1. Lu2Cd(NO3)8 (space group I-4, no. 82), (123) facet: r2SCAN meta-GGA (remark: perhaps lowered by a distortion) surface formation energy 0.13 J/m²
2. Ta37Ni26Ga15 (space group C2/m, no. 12), spin polarisation off: r2SCAN meta-GGA density ρ 13.71 g cm⁻³, cohesion energy 6.22 eV atom⁻¹, electronic density of states at the Fermi level N(E_F) 0.765 per eV per atom
3. C14 NbMn2: DFT (PBEsol) compression modulus 246 GPa
4. Mn2FeGe (space group I-4m2, no. 119), (112) facet: r2SCAN meta-GGA work function 4.52 eV
5. Ta2VN5 (space group Pnma, no. 62): r2SCAN meta-GGA density ρ 8.20 g cm⁻³, ΔE vs. competing phases 111 meV/atom, cohesion energy 6.64 eV atom⁻¹
6. Cu3HfO5 (space group P-1, no. 2): r2SCAN meta-GGA site magnetic moment (max.) 0.60 Bohr magnetons, spontaneous magnetization 0.00 T, magnetic energy difference ΔE = E_other − E_FM (lowest-energy other order) -42 meV per magnetic atom
7. Tm2BeSi3 (space group Fmmm, no. 69): r2SCAN meta-GGA ΔE_f -0.68 eV atom⁻¹
8. Fe3CoB3 (space group Cmcm, no. 63): r2SCAN meta-GGA mean atomic volume 8.6 A^3/atom
9. AuGa3O6 (space group P2/m, no. 10): r2SCAN+rVV10 ΔE_f -1.61 eV atom⁻¹
10. Ge3N4 (trigermanium tetranitride) (space group I-43d, no. 220): DD-r2SCANH with spin-orbit coupling calculated bandgap energy 3.94 eV
11. MoTcBr7 (space group C2/m, no. 12): r2SCAN+rVV10 ΔE_f -0.63 eV atom⁻¹
12. BeCN2 (space group R-3m, no. 166): r2SCAN meta-GGA mean atomic volume 12.9 A^3/atom
13. BeB2O4 (space group Pc, no. 7): r2SCAN meta-GGA mean atomic volume 7.0 A^3/atom
14. LaCu3AlReTc2O12 (space group P-1, no. 2): r2SCAN+U site magnetic moment (max.) 1.54 Bohr magnetons, spontaneous magnetization 0.00 T, absolute DOS spin polarization at E_F 100 %
15. LiB3C3N2 (space group Pnma, no. 62): SCAN mean atomic volume 9.1 A^3/atom
16. CuNiHfO4 (space group P4/nmm, no. 129): r2SCAN+U mean atomic volume 11.1 A^3/atom
17. CaFe4As12 skutterudite, (110) facet: r2SCAN meta-GGA surface formation energy 1.06 J/m²
18. Ca2RuO5 (space group Pna21): r2SCAN meta-GGA total magnetic moment per atom 0.00 μB/atom
19. ScCo2 (space group Fd-3m), no spin: r2SCAN meta-GGA density ρ 6.94 g cm⁻³, cohesion energy 4.62 eV atom⁻¹, electronic density of states at the Fermi level N(E_F) 0.97 per eV per atom
20. MnTi2GeO6 (space group R-3, no. 148): r2SCAN+U calculated bandgap energy 2.15 eV
21. cubic cobalt diselenide (space group Pa-3, no. 205): a Pourbaix diagram (r2SCAN, with tabulated energies of ions and oxides) max. dissolved or volatilized atom fraction (O and H not counted, pH 0, E = −0.2 to 0.2 V) 100 %, PBR based on oxygen-containing solid products at the largest decomposition driving force (pH 0, −0.2 to 0.2 V) 0.00, largest thermodynamic driving force for aqueous decomposition at pH 0 over the −0.2 to 0.2 V potential window 0.23 eV atom⁻¹
22. Hf2Ta4W6Si (space group R-3m, no. 166): r2SCAN meta-GGA ΔE_f -0.14 eV atom⁻¹
23. BiCu(CO3)2 (space group P212121, no. 19): r2SCAN+rVV10 total magnetic moment per atom 0.00 μB/atom
24. ZrFe2Cu (space group R3m, no. 160): r2SCAN meta-GGA density ρ 7.81 g cm⁻³, ΔE vs. competing phases 24 meV/atom, cohesion energy 4.87 eV atom⁻¹, electronic density of states at the Fermi level N(E_F) 0.55 per eV per atom